According to PBE+D3(BJ), C3GeSn4 (P-43m, #215) has a computed bandgap of 0.0 eV.
According to DFT-LDA, Co3PtSi8 (C2/m, #12) has a computed bandgap of 0.0 eV.
According to r2SCAN+rVV10, AlCZr2 MAX phase (P6_3/mmc, #194) ((0001) biaxial strain, ε = -2%) has a computed bandgap of 0.0 eV.
According to DFT (PBE), HfZr3O8 (Amm2) (+0.75% uniaxial strain along [010]) has a computed bandgap of 4.1 eV.
According to DFT (PBEsol), Hf2NbSe8Zr (P-4m2, #115) has a computed bandgap of 0.0 eV.
According to hybrid DFT (HSE06), ordered GaSe0.875S0.125 (Cm, #8) has a computed bandgap of 1.7 eV.
According to DFT (PBEsol), O2Ti-II (Pbcn, #60) has a computed bandgap of 2.6 eV. Measurements on O2Ti (Pbcn) find an optical gap of 3.18 eV (nanostructure, roughly, taken as an indirect gap, at an unstated temperature, by EELS and diffuse reflectance, on a nanocrystalline powder).
At the HSEsol level, ordered Ge2.5Si0.5N4 (Pm, #6) ((100) biaxial strain, ε = +2%) shows a computed bandgap of 3.7 eV.
At the DFT (PBEsol) level, Eu3FeO (Pm-3m, #221) ((110) biaxial strain, ε = -3%) shows a computed bandgap of 0.0 eV.
According to TASK, CaO6Sn2Sr (Fm-3m, #225) has a computed bandgap of 3.2 eV.
According to PBE0@PBE, SnSiO4 (F-43m) has a computed bandgap of 5.5 eV.
At the DFT (PBEsol) level, a sheet of CdMnCl4 (+3.6% biaxial strain in its plane) shows a computed bandgap of 1.9 eV.
According to GFN1-xTB (tight binding), 2H-WS2 (P63/mmc) (-1.5% biaxial strain in the (0001) plane) has a computed bandgap of 1.8 eV. As measured, unstrained WS2 (P63/mmc) has a band gap of 1.4 eV (indirect, bulk).
According to DFT (PBE), CuMgO6Zn4 (P3m1, #156) has a computed bandgap of 0.0 eV.
At the GW (G0W0 from PBE) level, BiGa2O6Sc (R3, #146) shows a computed bandgap of 3.9 eV.
At the DFT (PBE) level, KLaZr2O6 (P4/mmm) shows a computed bandgap of 3.0 eV.
At the HSE06@PBE level, a sheet of In3SSe2 shows a computed bandgap of 2.3 eV.
According to hybrid DFT (HSE06), a sheet of BiI3 has a computed bandgap of 3.3 eV.
At the DFT (PBE) level, AsBiGe2Te5 (P3m1, #156) (P3m1 configuration, 20% heteroatomic pairs) shows a computed bandgap of 0.3 eV.
According to TPSS, zinc-blende CdTe (F-43m) (+0.5% biaxial strain in the (110) plane) has a computed bandgap of 0.8 eV. Experimentally, unstrained CdTe (zinc blende, F-43m) has a band gap of 1.5 eV.
At the WC level, Fe2Co3PtNi6 (Pm) (+2% biaxial strain in the (010) plane) shows a computed bandgap of 0.0 eV.
According to DFT (r2SCAN), ordered Ge0.5Si0.5O2 (P321, #150) has a computed bandgap of 4.6 eV.
According to HSE06@PBE, BaMoS4 (I41/a) (-3% uniaxial strain along [001], other dimensions held) has a computed bandgap of 2.0 eV.
At the vdW-DF level, NbSi2 (Cmcm, #63) (at the lattice parameters of ZrSi2) shows a computed bandgap of 0.0 eV. As measured, unstrained NbSi2 (P6222) has a band gap of 0 eV (a metal, no gap).